Within HSE06@PBE, wurtzite boron phosphide [P6$_3$mc] is found to have a computed minimum direct energy gap of 3.600 eV. When BP (F-43m) is measured, the smallest direct gap is 4.25 eV (film, photo- and electroreflectance).